GGA-PBE gives PtHg2GaPb2 (R-3m) a volume of 26.4 Å³ per atom.
PET-OMat-S (machine-learned potential) predicts that SrAuSi<sub>3</sub> (I4mm, #107) has a volume of 19.7 Å³ per atom.
GGA-PBE gives K2NiF4-type Sr<sub>2</sub>MnO<sub>4</sub> (remark: not the ground state) a volume of 13.2 Å³ per atom. Experiment gives it a volume of 12.80 Å³/atom (diffraction).
GGA-PBEsol gives ZrNiGe<sub>2</sub> (Pmn2<sub>1</sub>, #31) a volume of 15.8 Å³ per atom.
GGA-PBEsol gives MgCd<sub>7</sub>S<sub>4</sub>Te<sub>2</sub>Se<sub>2</sub> (Pm, #6) a volume of 27.6 Å³ per atom.
GGA-PBE predicts that WMoN<sub>2</sub> (Cm, #8) has a volume of 10.1 Å³ per atom.
GGA-PBE gives Cd<sub>2</sub>InGa<sub>3</sub>O<sub>8</sub> (R-3m, #166) a volume of 12.5 Å³ per atom.
PET-OMat-S (machine-learned potential) gives MgCdZn<sub>3</sub>Se<sub>5</sub> (Imm2, #44) a volume of 25.5 Å³ per atom.
EAM (force field) gives Co<sub>3</sub>Ag (I4/mmm, #139) a volume of 12.9 Å³ per atom.
SevenNet-l3i5 (machine-learned potential) predicts that TiHfCN (R3m) has a volume of 11.1 Å³ per atom.
PET-MAD-S 1.6 (machine-learned potential) gives Sn<sub>3</sub>PtTe<sub>8</sub> (P-3m1, #164) (remark: doubtful: it relaxed to a cell whose proportions differ from the given one's by over 8%) a volume of 31.7 Å³ per atom.
PET-OMat-S (machine-learned potential) predicts that Li<sub>4</sub>As<sub>3</sub>PSe<sub>8</sub> (Cm, #8) has a volume of 22.4 Å³ per atom.